Simulation summary

## orthorhombic Au1 Cu1 Pd2 V6 [No. 38], [001] axis strained uniaxially by -3%
r2SCAN results
length of lattice vector a: 4.321 Å
b-axis lattice constant: 4.326 Å
lattice constant c: 14.71 Å
density: 9.407 g/cm³
⟨d_NN⟩: 2.574 Å
smallest first-neighbour distance of copper: 2.633 Å

## trigonal Mo1 S5 Se5 Ti4 [No. 156]
optB88-vdW results
density of states within about 0.4 eV of the Fermi energy: 0.408 states/eV per atom

## Ba2SbH [P4/nmm]
r2SCAN results
atomic volume: 32.3 Å3/atom

## trigonal C4 Si1 Ta1 Zr2 [No. 156], biaxial ε_∥ = +1.5%, (11-20) plane
r2SCAN results
remark: without LO-TO splitting
highest optical phonon frequency at Γ: 726 cm-1

## hexagonal Ti3 Zr1 [No. 187]
PBEsol results
remark: doubtful
basal-plane ρ_e-ph at 300 K: 74.25 μΩ-cm
phonon-limited resistivity along the c axis at 300 K: 146.6 μΩ-cm
electron-phonon coupling constant λ: 0.746
mean free path of electrons at 300 K: 2.023 nm

## LiInO2 [I41/amd]
GW (G0W0 from r2SCAN) results
calculated bandgap energy: 3.55 eV
observed: band gap = 4.0 eV (tetragonal, powder, UV-vis diffuse reflectance)

## monoclinic Se2 Te1 [No. 5]
HSE06+D3 results
remark: without LO-TO splitting
highest optical phonon frequency at Γ: 237 cm-1

## orthorhombic Mn1 Ni4 Pt1 [No. 65], [100] axis strained uniaxially by +0.75%
HSE06 results
net magnetic moment μ: 1.33 μB per atom